Calculated properties

## CdSiO3 (P21/c)
r2SCANh results
lattice parameter a: 6.961 Å
b-axis length: 7.262 Å
c-axis lattice parameter: 15.055 Å
angle β between lattice vectors a and c: 94.86 degrees
observed: a = 6.946, b = 7.256, c = 15.07 Å (on the paper's own axes)

## zinc manganese oxide (I41/amd)
vdW-DF3-opt2 results
lattice parameter a: 5.705 Å
c-axis lattice parameter: 9.253 Å
observed: a = 5.75, c = 9.17 Å (hetaerolite)

## Sr2YNbO6 (P21/c)
RPBE results
lattice parameter a: 5.890 Å
b-axis length: 5.978 Å
c-axis lattice parameter: 10.218 Å
angle β between lattice vectors a and c: 124.97 degrees

## Pd2ZrGa (Fm-3m)
LAK results
lattice parameter a: 6.522 Å
observed: a = 6.375 Å (polycrystal, powder XRD)

## EuCd2P2 (P-3m1)
r2SCAN+rVV10 results
lattice parameter a: 4.315 Å
c-axis lattice parameter: 7.056 Å
observed: a = 4.324, c = 7.179 Å (powder X-ray diffraction)

## wittichenite BiCu3S3
OFR2 results
lattice parameter a: 6.599 Å
b-axis length: 7.446 Å
c-axis lattice parameter: 10.528 Å
observed: a = 6.716, b = 7.723, c = 10.395 Å (diffraction, on the paper's own axes)

## Ag2PdO2 (Immm)
DFT (PBE) results
lattice parameter a: 3.045 Å
b-axis length: 4.568 Å
c-axis lattice parameter: 10.264 Å
observed: a = 3.008 Å (X-ray powder diffraction, on the paper's own axes)

## CsTmCdTe3 (Cmcm)
HSE06+D3 results
lattice parameter a: 4.385 Å
b-axis length: 16.329 Å
c-axis lattice parameter: 11.505 Å
observed: a = 4.457, b = 16.824, c = 11.696 Å (293 K, diffraction, on the paper's own axes)

## Na3VB6O13 (P212121)
DFT (PBE) results
remark: it relaxed far from the starting structure
lattice parameter a: 7.775 Å
b-axis length: 10.346 Å
c-axis lattice parameter: 12.883 Å
observed: a = 7.736, b = 10.188, c = 12.57 Å (273 K, diffraction, on the paper's own axes)

## rock-salt LaTe (Fm-3m)
LAK results
lattice parameter a: 6.602 Å
observed: a = 6.42 Å (NaCl structure, X-ray powder diffraction)

## demicheleite-(Cl) (BiSCl) (Pnma)
B3LYP results
remark: it relaxed far from the starting structure
lattice parameter a: 7.905 Å
b-axis length: 4.063 Å
c-axis lattice parameter: 12.760 Å
observed: a = 7.751, b = 3.995, c = 9.992 Å (diffraction, on the paper's own axes)

## scandium trichloride (R-3)
optB86b-vdW results
lattice parameter a: 6.335 Å
c-axis lattice parameter: 17.593 Å
observed: a = 6.378, c = 17.79 Å (293 K, diffraction)